Simulation summary

When PdZnIn$_{4}$ (P4/mmm, no. 123) is calculated with N12, the volume is 22.3 A^3/atom.
We ran WC on Ca4BiSeSI (I-4m2) and found that its computed energy band gap is 0.99 eV.
When Sr$_{4}$P$_{3}$N (Cm, no. 8) is calculated with r2SCAN+SOC, the electronic density of states near the Fermi level (within about 0.4 eV) is 0.453 states/eV per atom.
We ran MACE-MPA-0 (machine-learned potential) on AlB2-type vanadium diboride (P6/mmm, no. 191) (uniaxial strain ε = +1.5% along [0001]) and found that its volume is 7.9 A^3/atom. Experiment gives unstrained VB2 (P6/mmm) a volume of 7.82 Å³/atom (diffraction).
When Y2Co2In (Immm) is calculated with DFT (PBEsol), the net spin moment is 0.08 μB/atom.
When AlAgCu2 (P4mm) is calculated with DFT (PBEsol), the single-crystal elastic constant C13 is 128.8 GPa, the single-crystal elastic constant C33 is 138.3 GPa, the single-crystal elastic constant C44 is 82.28 GPa, the Drude plasma energy ħω_p averaged over directions is 8.156 eV, the in-plane Drude plasma frequency is 8.189 eV and the Drude plasma energy ħω_p along the c axis is 8.091 eV.
When InBSb$_{2}$ (P$\bar{4}$m2, no. 115) is calculated with DFT (PBEsol), the electronic density of states near the Fermi level (within about 0.2 eV) is 0.146 states/eV per atom, the Hill shear modulus is 24.41 GPa, the VRH-averaged elastic modulus E is 64.84 GPa, the single-crystal elastic constant C11 is 88.81 GPa, the single-crystal elastic constant C12 is 52.00 GPa and the single-crystal elastic constant C13 is 46.52 GPa.
We ran SevenNet-l3i5 (machine-learned potential) on HgBe3S3Te (R3m) and found that its single-crystal elastic constant C44 is 0.78 GPa and its ν (Hill average) is 0.311.
We ran DFT (PBEsol) on BaCa$_{4}$Cd (P4/mmm, no. 123) (+3% (001) biaxial strain) (remark: without LO-TO splitting) and found that its highest Γ-point phonon frequency is 176 cm^-1.
We ran HISS+SOC on Mg3SSeTe (Cm) and found that its computed direct gap E$_{g}$,dir is 3.268 eV.
When La2S2HF (P-6m2) is calculated with SCAN, the hole effective mass (harmonic mean over directions) is 1.036 m_e.
We ran PET-MAD-S 1.6 (machine-learned potential) on TiV$_{2}$C$_{2}$ (R$\bar{3}$m, no. 166) and found that its enthalpy of formation is -0.76 eV per atom.
When GaB$_{2}$NAs$_{2}$ (P3m1, no. 156) is calculated with r2SCAN meta-GGA, the lattice parameter a is 3.330 Å, the lattice parameter c is 8.206 Å, the calculated density is 5.379 g/cc and the mean nearest-neighbour distance is 1.887 Å.
When YRhGe3 (I4mm) is calculated with OFR2, the volume is 18.6 A^3/atom.
We ran PET-OMat-S (machine-learned potential) on MoPdNi4 (F-43m) and found that its volume is 12.1 A^3/atom.
When SrCaLa$_{2}$Au (P4/mmm, no. 123) is calculated with r2SCAN meta-GGA, the (ρλ)_c is 26.29 10⁻¹⁶ Ω m².
When Na$_{5}$Ge$_{2}$ (R$\bar{3}$m, no. 166) is calculated with DFT-LDA, the enthalpy of formation is -0.06 eV per atom.
We ran MS1 on TaAu5 (C2/m) and found that its enthalpy of formation is -0.04 eV per atom.
We ran DFT (PBEsol) on InGaAlN$_{3}$ (Pmm2, no. 25) and found that its hole effective mass (harmonic mean over directions) is 0.831 m_e, its Hill shear modulus is 86.60 GPa, its VRH-averaged elastic modulus E is 222.4 GPa, its ν (Hill average) is 0.284 and its Vickers hardness predicted by an empirical model is 13.08 GPa.
We ran DFT-LDA on Mg$_{3}$V$_{2}$O$_{8}$ (magnesium orthovanadate) (Cmce, no. 64) (+1.5% (100) biaxial strain) and found that its volume is 11.0 A^3/atom.
When Pb5Se3Te2 (Immm) (at 4 GPa) is calculated with r2SCAN meta-GGA (remark: without LO-TO splitting), the highest Γ-point phonon frequency is 152 cm^-1.
When KLaS2 (R-3m) (+1.5% uniaxial strain along [1-100]) is calculated with HSE06 hybrid DFT, the computed direct gap E$_{g}$,dir is 3.821 eV, the strain energy is 1.480 meV/atom and the stress along the uniaxial loading direction (positive for tension) is 1.081 GPa.
When CuAgIn$_{4}$ (P4/mmm, no. 123) is calculated with HSEsol, the electronic density of states near the Fermi level (within about 0.2 eV) is 0.292 states/eV per atom.
We ran r2SCAN+D3(BJ)-ATM on LaBiGa$_{2}$O$_{6}$ (R3, no. 146) and found that its electron effective mass m* is 0.47 m_e.